Calculated properties

hexagonal SrAlSi (strontium aluminum silicide) (P6̄m2), Cd_Al center, substitution level 1/8
functional: r2SCAN
a-axis length: 4.284 angstrom
unit-cell edge length c: 4.752 angstrom
average distance from the dopant site to its 3 nearest neighbors: 2.532 angstrom
relative change in volume per atom: 1.001 %

YbO (Fm-3m)
functional: PBE
remark: doubtful
a-axis length: 4.817 angstrom
average distance from each atom to its closest neighbor: 2.408 angstrom
mean interatomic distance between oxygen and its 6 nearest neighbouring atoms: 2.408 angstrom
experiment: a = 4.877 Å (powder)

monoclinic MgZnO₂ (magnesium zinc oxide) (Cm), with +3% equibiaxial strain applied parallel to (112̄0)
functional: PBEsol
a-axis length: 5.828 angstrom
lattice constant b: 3.174 angstrom
unit-cell edge length c: 5.284 angstrom

NiB (Cmcm), Cu substituting for Ni, 8.33% Cu
functional: PBE
a-axis length: 2.965 angstrom
lattice constant b: 7.382 angstrom
unit-cell edge length c: 2.985 angstrom
average distance from the dopant site to its 7 nearest neighbors: 2.215 angstrom
relative change in volume per atom: 0.923 %

monoclinic WMoS₃Se (Pm), Br_Se center (next to 2 Mo and 1 W), substitution level 1/4
functional: PBE+D3(BJ)
a-axis length: 5.494 angstrom
lattice constant b: 3.181 angstrom
unit-cell edge length c: 12.37 angstrom
average distance from the dopant site to its 3 nearest neighbors: 2.629 angstrom
relative change in volume per atom: 0.084 %

monoclinic Sn₂S₃Se (C2/m)
functional: PBE+D3(BJ)
a-axis length: 24.31 angstrom
lattice constant b: 3.714 angstrom
unit-cell edge length c: 6.421 angstrom
conventional unit cell angle β: 105.2 deg

monoclinic In₂Ga₄Se₃S₃ (Cm), Si_Ga center (next to 1 In, 2 S and 1 Se), 25% Si-doped
functional: r2SCAN+D3(BJ)
a-axis length: 18.94 angstrom
lattice constant b: 3.937 angstrom
unit-cell edge length c: 8.196 angstrom
average distance from the dopant site to its 4 nearest neighbors: 2.354 angstrom
relative change in volume per atom: -0.249 %

trigonal In₃Ga₂Al₃N₈ (indium gallium aluminum nitride) (P3m1)
functional: r2SCAN
a-axis length: 3.283 angstrom
unit-cell edge length c: 21.52 angstrom

Al₂TaNbTe₈ (aluminum tantalum niobium telluride), freestanding sheet
functional: PBEsol
a-axis length: 3.575 angstrom
lattice constant b: 6.882 angstrom
average distance from each atom to its closest neighbor: 2.759 angstrom
thickness between the outermost atoms: 3.501 angstrom
mean interatomic distance between niobium and its 6 nearest neighbouring atoms: 2.784 angstrom
mean interatomic distance between tantalum and its 6 nearest neighbouring atoms: 2.779 angstrom

trigonal Cd₂HgS₃ (cadmium mercury sulfide) (P3m1), -1% in-plane biaxial strain, (0001)-oriented (pseudocubic {111})
functional: PBE
a-axis length: 4.171 angstrom
unit-cell edge length c: 10.39 angstrom

SnSi2Ge3 (Cm), under +2.4% of biaxial strain in the (001) plane
functional: PBE
a-axis length: 7.082 angstrom
lattice constant b: 12.58 angstrom
unit-cell edge length c: 4.194 angstrom

FeS (iron sulfide), freestanding sheet
functional: LDA
a-axis length: 3.519 angstrom
thickness between the outermost atoms: 2.411 angstrom

tetragonal InLiO (indium lithium oxide) (P4/mmm)
functional: LDA
a-axis length: 2.932 angstrom
unit-cell edge length c: 4.424 angstrom
mass density: 6.016 g/cm³
average distance from each atom to its closest neighbor: 2.119 angstrom
minimum interatomic distance: 2.073 angstrom

monoclinic Hf₃C₂N (C2/m), Ta_Hf center (site 1 of 2), substitution level 1/15
functional: PBEsol
a-axis length: 5.577 angstrom
lattice constant b: 9.679 angstrom
unit-cell edge length c: 3.227 angstrom
average distance from the dopant site to its 6 nearest neighbors: 2.250 angstrom
relative change in volume per atom: -0.732 %

MoReSn2S8 (Pmm2)
functional: rev-vdW-DF2
a-axis length: 3.319 angstrom
lattice constant b: 11.95 angstrom
unit-cell edge length c: 6.267 angstrom

hexagonal SiC (P6̄m2)
functional: rev-vdW-DF2
a-axis length: 3.097 angstrom
unit-cell edge length c: 6.643 angstrom